First-principles data

When rock-salt KBr (Fm-3m, #225) (P = 2 GPa) is calculated with DFT-r2SCAN, the lattice constant a is 6.397 Å, the density is 3.020 g/cm³, the mean distance to the nearest neighbour is 3.198 Å, the shortest distance from K to its first shell of neighbours is 3.198 Å, the longest distance from K to its first shell of neighbours is 3.198 Å and the change in volume is -9.293 %. Experiment gives KBr (cubic, Fm-3m) at ambient pressure a density of 2.74 g/cm³ (single crystal, 298 K). Experiment gives KBr (rock salt, Fm-3m) at ambient pressure a = 6.59 Å (single crystal, X-ray diffraction).
We ran DFT-r2SCAN on α-PbO2-type SnO2 (Pbcn, #60) (uniaxially strained by -0.75% along [100]) and found that its lattice constant a is 4.696 Å, its lattice constant b is 5.763 Å, its lattice constant c is 5.251 Å, its density is 7.045 g/cm³, its mean distance to the nearest neighbour is 2.034 Å and its shortest distance from Sn to its first shell of neighbours is 2.034 Å. When SnO2 (Pbcn) is measured, a = 4.714, b = 5.727, c = 5.214 Å (powder, X-ray diffraction, on the paper's own axes). When unstrained SnO2 (cassiterite, P42/mnm) is measured, the density is 6.99 g/cm³ (gem-quality mineral).
We ran DFT-r2SCAN on orthorhombic TaCuS3 (Pnma, #62) ((001) in-plane biaxial strain of +1.5%) and found that its lattice constant a is 9.695 Å, its lattice constant b is 3.566 Å, its lattice constant c is 11.74 Å, its density is 5.574 g/cm³, its mean distance to the nearest neighbour is 2.278 Å and its shortest distance from S to its first shell of neighbours is 2.268 Å. In the lab, TaCuS3 (Pnma) shows a = 9.49, b = 3.53, c = 11.82 Å (diffraction, on the paper's own axes).
When alpha-SnO (P4/nmm, #129) is calculated with rVV10, the lattice constant a is 3.890 Å, the lattice constant c is 4.946 Å, the density is 5.977 g/cm³ and the mean distance to the nearest neighbour is 2.267 Å. As measured, SnO (P4/nmm) has a = 3.799, c = 4.841 Å (diffraction) and a density of 6.446 g/cm³ (tetragonal).
When Ta5Nb3C8 (R-3m) is calculated with DFT-PBEsol, the lattice constant a is 3.142 Å, the lattice constant c is 61.58 Å, the density is 12.11 g/cm³ and the mean distance to the nearest neighbour is 2.216 Å.
When β-Fe2PO5 (I4_1/amd, #141) ((001) in-plane biaxial strain of +2%) is calculated with DFT-PBEsol, the lattice constant a is 5.441 Å, the lattice constant c is 12.15 Å, the density is 4.110 g/cm³, the mean distance to the nearest neighbour is 1.732 Å, the shortest distance from P to its first shell of neighbours is 1.547 Å and the longest distance from P to its first shell of neighbours is 1.547 Å. When unstrained Fe2PO5 (I41/amd) is measured, a = 5.342, c = 12.485 Å (17 K, diffraction). When unstrained Fe2PO5 (Pnma) is measured, the density is 4.18 g/cm³ (single crystal, direct density measurement).
We ran DFT-PBE on BiFe2SbO6 (Cm) (-1% biaxial strain in the (100) plane) and found that its lattice constant a is 5.427 Å, its lattice constant b is 5.326 Å, its lattice constant c is 9.837 Å, its density is 6.309 g/cm³, its mean distance to the nearest neighbour is 1.961 Å and its shortest distance from Sb to its first shell of neighbours is 2.053 Å.
When Zr2CrRe2B6 (C2/c) is calculated with DFT-PBE, the lattice constant a is 6.637 Å, the lattice constant b is 10.24 Å, the lattice constant c is 7.175 Å and the β of the conventional cell is 91.20 °.
When tetragonal Ni9HoSi4 (I4/mcm, #140) is calculated with DFT-PBE, the lattice constant a is 7.765 Å and the lattice constant c is 11.38 Å.
We ran DFT-PBE on trigonal Zn3SSeTe (P3m1, #156) ((0001) in-plane biaxial strain of +0.75%) and found that its lattice constant a is 4.128 Å, its lattice constant c is 9.995 Å, its density is 4.895 g/cm³, its mean distance to the nearest neighbour is 2.462 Å, its shortest distance from Zn to its first shell of neighbours is 2.348 Å and its longest distance from Zn to its first shell of neighbours is 2.661 Å.
We ran DFT-PBE on orthorhombic Al3Ga3NAs5 (Pmm2, #25) and found that its lattice constant a is 3.930 Å, its lattice constant b is 3.930 Å, its lattice constant c is 16.55 Å, its density is 4.410 g/cm³ and its mean distance to the nearest neighbour is 2.381 Å.
When zinc-blende GeC (F-43m) is calculated with DFT-PBEsol, the lattice constant a is 4.564 Å, the density is 5.915 g/cm³, the mean distance to the nearest neighbour is 1.976 Å, the shortest distance from Ge to its first shell of neighbours is 1.976 Å and the longest distance from Ge to its first shell of neighbours is 1.976 Å.
We ran DFT-PBEsol on In5PAs3Sb (R3m) and found that its lattice constant a is 4.335 Å, its lattice constant c is 53.19 Å, its density is 5.477 g/cm³ and its mean distance to the nearest neighbour is 2.626 Å.
We ran DFT-PBEsol on rhombohedral OsNbLi2O6 (R-3, #148) and found that its lattice constant a is 5.135 Å, its lattice constant c is 13.61 Å, its density is 6.298 g/cm³ and its mean distance to the nearest neighbour is 1.957 Å.
When hexagonal Pd4GeSi (P-6, #174) ((0001) in-plane biaxial strain of -1%) is calculated with DFT-PBEsol, the lattice constant a is 6.498 Å, the lattice constant c is 7.038 Å, the density is 10.19 g/cm³, the mean distance to the nearest neighbour is 2.472 Å, the shortest distance from Si to its first shell of neighbours is 2.428 Å and the longest distance from Si to its first shell of neighbours is 2.567 Å.
When tetragonal Sc2Ga5InN8 (P-42m, #111) is calculated with DFT-PBEsol, the lattice constant a is 4.627 Å, the lattice constant c is 9.364 Å, the density is 5.512 g/cm³, the mean distance to the nearest neighbour is 1.988 Å, the shortest distance from Ga to its first shell of neighbours is 1.959 Å and the longest distance from Ga to its first shell of neighbours is 1.969 Å.
When tetragonal Al4P3As (I-42m, #121) is calculated with DFT-PBEsol, the lattice constant a is 5.522 Å, the lattice constant c is 11.04 Å, the density is 2.720 g/cm³, the mean distance to the nearest neighbour is 2.380 Å, the shortest distance from P to its first shell of neighbours is 2.368 Å and the longest distance from P to its first shell of neighbours is 2.378 Å.
When olivine Mg2SiO4 (uniaxially strained by -3% along [100]) is calculated with DFT-PBEsol, the lattice constant a is 9.887 Å, the lattice constant b is 6.031 Å, the lattice constant c is 4.786 Å, the density is 3.275 g/cm³, the mean distance to the nearest neighbour is 1.757 Å and the shortest distance from Mg to its first shell of neighbours is 2.006 Å. Measurements on Mg2SiO4 (Pnma) find a = 10.198, b = 5.983, c = 4.753 Å (neutron powder diffraction, on the paper's own axes). Measurements on unstrained Mg2SiO4 (olivine, Pnma) find a density of 3.2136 g/cm³ (298 K, X-ray diffraction).
When ReSSe (P63mc) (at 1 GPa) is calculated with PBE+D3(BJ), the lattice constant a is 3.119 Å, the lattice constant c is 12.50 Å, the density is 9.374 g/cm³, the mean distance to the nearest neighbour is 2.435 Å, the shortest distance from Se to its first shell of neighbours is 2.577 Å and the longest distance from Se to its first shell of neighbours is 2.577 Å.
When orthorhombic AlCoNb (Amm2, #38) (uniaxially strained by +1% along [010]) is calculated with DFT-PBEsol, the lattice constant a is 7.854 Å, the lattice constant b is 5.027 Å, the lattice constant c is 8.357 Å, the density is 7.200 g/cm³, the mean distance to the nearest neighbour is 2.480 Å and the shortest distance from Nb to its first shell of neighbours is 2.665 Å.
We ran DFT-PBE on HfTa2Nb4N7 (C2/m) and found that its lattice constant a is 10.31 Å, its lattice constant b is 3.107 Å, its lattice constant c is 9.618 Å, its density is 10.94 g/cm³, its mean distance to the nearest neighbour is 2.185 Å and its β of the conventional cell is 95.39 °.
We ran DFT-PBEsol on a two-dimensional structure of Ti4SeS7 and found that its lattice constant a is 6.729 Å, its mean distance to the nearest neighbour is 2.408 Å, its height between the outermost atoms is 3.043 Å, its shortest distance from Se to its first shell of neighbours is 2.548 Å and its longest distance from Se to its first shell of neighbours is 2.548 Å.
When monoclinic TaSi3C4 (Pm, #6) is calculated with DFT-PBEsol, the lattice constant a is 6.476 Å, the lattice constant b is 2.785 Å, the density is 4.195 g/cm³, the mean distance to the nearest neighbour is 1.814 Å, the β of the conventional cell is 112.7 ° and the shortest distance from Ta to its first shell of neighbours is 2.124 Å.
When monoclinic NbTaO5 (P2_1/m, #11) is calculated with DFT-PBE, the lattice constant a is 3.869 Å, the lattice constant b is 7.763 Å, the lattice constant c is 6.840 Å, the density is 5.949 g/cm³, the mean distance to the nearest neighbour is 1.936 Å and the β of the conventional cell is 105.9 °.